gold aluminum silicide AuAl4Si (P4/mmm) by PET-OMat-S (machine-learned potential) => mean atomic volume 18.2 A^3/atom
Sr-Pt-Cu compound SrPt3Cu2 (P6/mmm) by HSE12s+SOC => mean atomic volume 17.5 A^3/atom
platinum aluminum oxide PtAlO2 (R-3m) by r²SCAN => mean atomic volume 10.4 A^3/atom
calcium rhodium thallium germanide CaRh2TlGe (I4mm), at 5 GPa by HSE12s => mean atomic volume 19.1 A^3/atom
Ba5SSe4 (Immm) by PET-OMAD-S (machine-learned potential) => mean atomic volume 34.6 A^3/atom
Lu10PN (P2/m) by GGA-PBEsol => mean atomic volume 24.6 A^3/atom
W2Ir3Zn (P4/mmm) by optB86b-vdW => mean atomic volume 14.7 A^3/atom
Fr2NaGaClF5 (I4mm) by r²SCAN => mean atomic volume 20.0 A^3/atom
cadmium tin zinc telluride CdSnZn2Te4 (C2/m) by HSE06 => mean atomic volume 26.5 A^3/atom
ZnCAs2 (R-3m) by PET-MAD-S 1.6 (machine-learned potential) => mean atomic volume 20.7 A^3/atom
quicklime by r²SCAN => mean atomic volume 13.9 A^3/atom [observed: volume 13.94 Å³/atom (298 K, diffraction)]
RuIn2 (P4/mmm) by LDA => mean atomic volume 20.2 A^3/atom
Ru-Cu-Ni compound Ru2CuNi (P4mm) by r²SCAN => mean atomic volume 12.4 A^3/atom
alpha-lithium oxide, -1.5% biaxial strain in the (110) plane by PET-OMat-S (machine-learned potential) => mean atomic volume 8.1 A^3/atom [observed: unstrained Li2O (Fm-3m): volume 8.23 Å³/atom (diffraction)]
Mg3Zn3S2Te4 (Cm) by r2SCAN+D3(BJ)+SOC => mean atomic volume 27.0 A^3/atom
Ba-Mg-Au compound BaMgAu (P-6m2) by r²SCAN => mean atomic volume 31.5 A^3/atom
baddeleyite-type hafnia by PET-OMAD-S (machine-learned potential) => mean atomic volume 11.3 A^3/atom [observed: volume 11.53 Å³/atom (diffraction)]
Au-Sn compound AuSn (R-3m) by MS1 => mean atomic volume 22.2 A^3/atom [observed: AuSn (P63/mmc): volume 22.35 Å³/atom (diffraction)]
magnesium scandium sulfide MgScS2 (R-3m) by HISS => mean atomic volume 17.4 A^3/atom
titanium aluminum carbide Ti2AlC (R-3m), -1.5% biaxial strain in the (11-20) plane by LDA => mean atomic volume 13.0 A^3/atom
Ba-Li-Zn compound Ba4LiZn (P4/mmm) by HSE06 => mean atomic volume 48.1 A^3/atom
Mg-Ti-Cu-In compound MgTiCu4In2 (P4/mmm) by HSEsol => mean atomic volume 15.0 A^3/atom
La-Au-Ag compound La2AuAg3 (Pmm2), at 3 GPa by vdW-DF-cx => mean atomic volume 22.2 A^3/atom
Nb-Fe-Pt-Sn compound Nb2FePtSn2 (I-42d), +3% biaxial strain in the (100) plane by GGA-PBEsol => mean atomic volume 19.2 A^3/atom